Calculated properties

A free-standing 2D crystal of Al2TeSe [R3m] (1 layer thick) was studied in PBE+SOC (remark: doubtful), where its E_vac − E_VBM equals 4.88 eV.
The (11-20) surface of w-indium nitride (t_film = 7.2 Å) was studied in PBE, where its E_vac − E_VBM equals 5.35 eV.
Within PBE, the (110) surface of 3C-gallium phosphide (t_film = 5.8 Å) is found to have an E_vac − E_VBM of 5.44 eV. Experiment gives it an ionisation energy of 5.95 eV ((110) face).
The (110) surface of Rb2ClI [P4/mmm] (t_film = 11.7 Å) was studied in PBEsol, where its E_vac − E_VBM equals 5.20 eV.
Within HSE06@PBE, the (010) surface of MoHfO5 [Cm] (t_film = 5.7 Å) is found to have an E_vac − E_VBM of 8.04 eV.
Within r2SCAN+D3(BJ), a free-standing 2D crystal of 1T-tin disulfide (2-layer-thick film) is found to have an E_vac − E_VBM of 7.03 eV. Measurements on SnS2 (P-3m1) find an ionisation energy of 6.54 eV.
Within PBE+D3(BJ), a sheet of HfSSe [P3m1] (3 layers) is found to have an E_vac − E_VBM of 5.69 eV.
Within PBE, the (010) surface of BaSrCuO3 [Imm2] (8.0 Å film) is found to have an E_vac − E_VBM of 2.92 eV.
Within HSE06@PBE, the (100) surface of Ga2PAs [C2/m] (t_film = 6.6 Å) is found to have an E_vac − E_VBM of 5.82 eV.
Within HSE06@PBE, the (11-20) surface of AlInPAs [R3m] (t_film = 8.2 Å) is found to have an E_vac − E_VBM of 5.66 eV.
Within rev-vdW-DF2, a free-standing 2D crystal of alpha-germanium selenide (1 layer thick) is found to have an E_vac − E_VBM of 4.67 eV. As measured, GeSe (orthorhombic (GeS-type, Pnma)) has an ionisation energy of 5.47 eV (photoemission).
Within r2SCAN+rVV10, a sheet of WSSe [R3m] (3 layers) (remark: doubtful) is found to have an E_vac − E_VBM of 5.79 eV.
The (11-20) surface of SnPbSTe [R3m] (11.0 Å film) was studied in LDA, where its E_vac − E_VBM equals 4.72 eV.
Within PBE+D3(BJ), a free-standing 2D crystal of alpha-tin monoxide [P4/nmm] (1 layer thick) is found to have an E_vac − E_VBM of 5.39 eV. As measured, SnO (P4/nmm) has an ionisation energy of 4.65 eV (film, p-type, measured in air, photoelectron spectroscopy in air).
Within PBE+D3(BJ), a sheet of 3R-WS2 [R3m] (1 layer) is found to have an E_vac − E_VBM of 5.69 eV. Experiment gives WS2 (R3m) an ionisation energy of 5.74 eV (film, 1 layer).
The (100) surface of Al3As2Sb [Imm2] (t_film = 4.1 Å) was studied in PBE, where its E_vac − E_VBM equals 5.27 eV.
The (100) surface of GeSc2Se2Te2 [Imm2] (t_film = 5.7 Å) was studied in PBE, where its E_vac − E_VBM equals 4.80 eV.
Within LDA, the (11-20) surface of Li2Zn2PAs [R3m] (4.1 Å film) is found to have an E_vac − E_VBM of 4.37 eV.
Within HSE06@PBE, the (110) surface of HfMgN2 [I-42d] (t_film = 3.4 Å) is found to have an E_vac − E_VBM of 4.75 eV.
The (100) surface of polar orthorhombic hafnium oxide [Pca21] (t_film = 5.3 Å) was studied in PBE, where its E_vac − E_VBM equals 7.22 eV.
Within HSE06@PBE, the (110) surface of CaHF (calcium hydride fluoride) [F-43m] (t_film = 5.8 Å) is found to have an E_vac − E_VBM of 5.47 eV.
A sheet of SnGeSe2 [Pmc21] (3 layers) was studied in PBEsol (remark: doubtful), where its E_vac − E_VBM equals 4.79 eV.
Within MS2, a free-standing 2D crystal of 3R-MoSSe (2-layer-thick film) (remark: doubtful) is found to have an E_vac − E_VBM of 4.56 eV.
A free-standing 2D crystal of Sb2S3 (antimony trisulfide) [R-3m] (1 layer thick) was studied in HSE06@PBE, where its E_vac − E_VBM equals 6.03 eV.